Calculated properties

1. yttrium gallium germanide (YGa₂Ge₂) (space group #139): r2SCAN mass per unit volume 6.114 g cm⁻³, mean nearest-neighbor separation 2.658 Å, length of lattice vector a 4.780 Å, c lattice constant 8.883 Å, average of the 18 shortest interatomic distances from the Y site 3.405 Å
2. Au2Pt (space group Immm): r2SCAN mass per unit volume 19.52 g cm⁻³, mean nearest-neighbor separation 2.847 Å, length of lattice vector a 2.865 Å, lattice parameter b 4.063 Å, c lattice constant 8.607 Å, average of the 12 shortest interatomic distances from the Au site 2.871 Å
3. MgCN₂ (space group #166): rVV10 mass per unit volume 2.411 g cm⁻³, mean nearest-neighbor separation 1.478 Å, length of lattice vector a 3.285 Å, c lattice constant 14.23 Å, average of the 2 shortest interatomic distances from the Mg site 2.212 Å; vs observed: a = 3.273, c = 14.128 Å (powder X-ray diffraction)
4. Mg₄SnSSe₄ (space group #160): PBEsol mass per unit volume 4.456 g cm⁻³, mean nearest-neighbor separation 2.725 Å, length of lattice vector a 3.889 Å, c lattice constant 48.12 Å, average of the 6 shortest interatomic distances from the Mg site 2.724 Å
5. LaAgMgAl4 (space group P4/mmm): r2SCAN mass per unit volume 4.227 g cm⁻³, mean nearest-neighbor separation 2.816 Å, length of lattice vector a 4.555 Å, c lattice constant 7.176 Å, average of the 11 shortest interatomic distances from the Al site 3.061 Å
6. Ir₂TiGa intermetallic (space group #225): r2SCAN mass per unit volume 14.47 g cm⁻³, mean nearest-neighbor separation 2.654 Å, length of lattice vector a 6.130 Å, average of the 8 shortest interatomic distances from the Ti site 2.654 Å
7. tin silicide (SnSi₃) (space group #10): r2SCAN mass per unit volume 3.595 g cm⁻³, mean nearest-neighbor separation 2.411 Å, length of lattice vector a 7.005 Å, lattice parameter b 4.043 Å, c lattice constant 7.034 Å, lattice angle β of the conventional cell 109.7 deg
8. CaGa₃Al₄ intermetallic (space group #123): r2SCAN mass per unit volume 3.808 g cm⁻³, mean nearest-neighbor separation 2.660 Å, length of lattice vector a 4.428 Å, c lattice constant 7.944 Å, average of the 16 shortest interatomic distances from the Ca site 3.383 Å